First-principles data

According to WC, a neutral Ti vacancy (V_Ti) (site 1 of 2) in Ti4AlSiC2 (space group P-6m2) (simulation box of 32 atoms) has an average DOS within approximately ±0.4 eV of the Fermi level of 0.437 states/eV per atom.

At the rMS-RPBEl level, S on the I site (S_I) in a sheet of ordered AuBr0.5I0.5 (1 out of 9) shows a net spin magnetization integrated over the cell of 0.986 μB and a maximum local spin moment of 0.375 μB.

According to r²SCAN+D3(BJ), the (001) surface of Ba2NbN3 (barium niobium nitride) (space group C2/c) (19.7-Å-thick slab) (remark: doubtful: it includes the strain energy of another functional's geometry) has a surface formation energy of 0.88 J m-2.

According to TASK, the (11-20) surface of RbTlI2 (space group R3m) (14.7 Å film) has an ionization potential of 5.43 eV.

According to r²SCAN, Ge on the Rh site (Ge_Rh) in L10 VRh (1 out of 16) has a substitution energy E_sub of -0.15 eV.

According to PET-OMat-S (machine-learned potential), the (110) surface of VW2GeSi5 (space group I4mm) (6.8-Å-thick slab) has a surface formation energy of 1.93 J m-2.

At the r²SCAN level, Cl on the S site (Cl_S) (next to 1 Hg and 3 Zn) in Cd2HgZn3S6 (cadmium mercury zinc sulfide) (space group P3m1) (1 out of 18) (remark: doubtful: the moment doesn't fit the electron count, so bands are partly filled on this k-mesh) shows a net spin magnetization integrated over the cell of 0.556 μB and a maximum local spin moment of 0.041 μB.

According to HSE, the (101) surface of La3W2N6 (lanthanum tungsten nitride) (space group I4/mmm) (11.7-Å-thick slab) has a calculated bandgap energy of 0.00 eV.

At the PBEsol+DMFT level, the Pd-Ag compound Pd4Ag (space group Immm) shows a largest paramagnetic-state d-shell local moment at long times of 0.134 μB, a max. instantaneous d moment of 0.710 μB and a quasiparticle mass renormalisation of 1.244.

According to HSEsol, Gd2ZrO5 (gadolinium zirconium oxide) (space group Cmcm) has a net spin moment of 1.75 Bohr magnetons per atom.

According to EAM (force field), the Ag-Cu-Al compound Ag3Cu2Al3 (space group R3m) has a B0 of 106 GPa.

At the GGA-PBEsol level, the (11-20) surface of alpha-CTa2 (space group P-3m1) (7.7-Å-thick slab) shows an average DOS within approximately ±0.2 eV of the Fermi level of 0.638 states/eV per atom.

At the r²SCAN level, the (110) surface of Ti-Cr-Zn compound Ti2CrZn (space group P4/mmm) (4.3-Å-thick slab) shows an average DOS within approximately ±0.2 eV of the Fermi level of 1.002 states/eV per atom.

At the SCAN+rVV10 level, Y2RhAl8 (space group P4/mmm) shows an average DOS within approximately ±0.4 eV of the Fermi level of 0.278 states/eV per atom.

According to GGA-PBEsol, Mo on the Cr site (Mo_Cr) in FrCrN2 (francium chromium nitride) (space group Fd-3m) (1 out of 8) has an average DOS within approximately ±0.4 eV of the Fermi level of 0.418 states/eV per atom.

At the HSE level, Pb2O3 (lead oxide) (space group P21/c) shows a calculated bandgap energy of 2.08 eV.

According to rVV10, a 2D sheet of HfSnSSe3 (space group Pm) (2-layer) has an average DOS within approximately ±0.2 eV of the Fermi level of 0.176 states/eV per atom.

At the HSE level, the (010) surface of CsLiCdO2 (cesium lithium cadmium oxide) (space group P-1) (11.2-Å-thick slab) shows a mean NN distance of 2.229 angstrom, a slab thickness d between the centres of the outermost atoms of 9.872 angstrom and a shortest interatomic distance of 1.920 angstrom.

At the HSE level, Na on the Sn site (Na_Sn) in α-SnS (1 out of 16) shows a calculated maximum bandgap in the neighbourhood of the Fermi energy of 0.979 eV and a calculated ε(lowest unoccupied) − ε(highest occupied) of 0.000 eV. In the lab, undoped SnS (Pnma) shows a band gap of 1.01 eV (powder, diffuse reflectance spectroscopy).

At the HSE06+D3(BJ) level, a 2D sheet of VMoNbS6 (vanadium molybdenum niobium sulfide) (space group Cm) (1 ML) shows a calculated bandgap energy of 0.42 eV.

At the PBEsol+DMFT level, the Zr-Cr-Fe-Pt compound Zr8Cr2FePt (space group C222) shows a largest paramagnetic-state d-shell local moment at long times of 1.162 μB, a max. instantaneous d moment of 2.357 μB and a quasiparticle mass renormalisation of 1.356.

At the GGA-PBEsol level, Sr on the Ti site (Sr_Ti) in AlB2-type TiB2 (space group P6/mmm) (1 out of 8) shows a substitution energy E_sub of 7.02 eV.

At the MEAM (force field) level, the (100) surface of Co-Ni-Al compound Co5NiAl6 (space group P2/m) (12.0-Å-thick slab) shows a surface formation energy of 1.64 J m-2.

At the optB88-vdW level, Ga substituting for Hg (site 3 of 3) in Cd2Hg3Zn2Te7 (space group P1) (1 in 6) (remark: doubtful: it includes the strain energy of another functional's geometry) shows a substitution energy E_sub of -0.10 eV.